Simulation summary

crystal, symmetry, system, method, remark, atomic volume [Å³ per atom], measured
K2PtBr6, P4/mnc, -, PET-OMAD-S (machine-learned potential), -, 29.8, K2PtBr6 (Fm-3m): volume = 30.80 Å³/atom (diffraction)
tetragonal Pt₄Sr₂Si₃, I4̄m2, -, GGA-PBEsol, -, 19.1, -
trigonal PdFe₂, P3̄m1, -, r²SCAN, -, 13.3, -
Nb2IrGe2, P4/mbm, -, BEEF-vdW, -, 16.4, -
Ni5Cu, P-6m2, -, SevenNet-0 (machine-learned potential), -, 10.9, -
tetragonal Ag₄TeF₂, I4/mmm, -, LDA, -, 21.8, -
trigonal ZnHgCd₄Te₆, P3m1, -, Stillinger-Weber (force field), -, 32.9, -
tetragonal CdPt₂Mn, P4/mmm, -, HSE, -, 16.1, -
rhombohedral ZnCuPdLa, R3m, -, r2SCAN+SOC, -, 20.0, -
hexagonal Sc₂MgSiO₆, P6̄m2, -, HSE, -, 10.7, -
tetragonal PdPt₂Co, P4/mmm, -, r²SCAN, -, 14.3, -
TaW5, C2/m, -, PET-OMAD-S (machine-learned potential), -, 16.0, -
monoclinic MoPdO₄, P2/c, -, PET-OMat-S (machine-learned potential), -, 11.9, -
1T-HfTe₂, P3̄m1, -3.6% (0001) biaxial strain, r2SCAN+D3(BJ), -, 29.0, -
rhombohedral HgCd₃S₂Se₂, R3m, -0.8% (112̄0) biaxial strain, Stillinger-Weber (force field), -, 26.0, -
Ca2LiPt4Ge3, P-4m2, -, GGA-PBEsol, -, 18.0, -
Pd2Pb, P63/mmc, +1% biaxial strain in the (0001) plane, EAM (force field), -, 19.8, -
ZnTi2O4, Fd-3m, -1% biaxial strain in the (111) plane, r²SCAN, -, 10.7, -
pyrite-type PtN₂, -, +0.8% (001) biaxial strain, HSE, -, 9.2, -
triclinic Cd₂Cu₂Ba₂Te₅, P1, "P1-ordered, unlike-pair fraction 56%", SevenNet-l3i5 (machine-learned potential), -, 32.8, -
orthorhombic Ni₃Pt₂Rh₃Fe₈, Amm2, -, GGA-PBEsol, -, 12.2, -
orthorhombic Zn₂Pb₂SeTe₃, Pmm2, -, r²SCAN, -, 28.0, -
CdZn5Se4Te2, P31m, -, GGA-PBEsol, -, 25.1, -
hexagonal HfN, P6̄2m, -1.5% (0001) biaxial strain, SOGGA, -, 12.1, unstrained HfN (Fm-3m): volume = 11.53 Å³/atom (diffraction)
monoclinic SnPb₅Se₆, C2/m, -, GFN1-xTB (tight binding), -, 25.3, -
tetragonal SnPb₃S₄, P4/mmm, P4/mmm ordered phase, r²SCAN, -, 26.2, -
orthorhombic Ni₃Mn₃Sc₅Mg, Imm2, -, HSE, doubtful, 17.9, -
BeCdSnPbP4, I-4, -, GGA-PBEsol, -, 22.6, -
orthorhombic C₄H₁₀N₂O₄, P2₁2₁2₁, under an applied pressure of 4 GPa, r2SCAN+rVV10, -, 6.9, C4H10N2O4 (P212121) at ambient pressure: volume = 8.11 Å³/atom (diffraction)
rhombohedral Te, R3̄, under an applied pressure of 1 GPa, HSE, -, 34.3, Te (P3121) at ambient pressure: volume = 34.00 Å³/atom (diffraction)
cubic TlFeRuTa, F4̄3m, -, r2SCAN+rVV10, -, 15.4, -
monoclinic C₁₈H₁₅NO₂, P2₁, under an applied pressure of 1.5 GPa, rVV10, -, 8.5, "C18H15NO2 (P21) at ambient pressure: volume = 9.53 Å³/atom (193 K, diffraction)"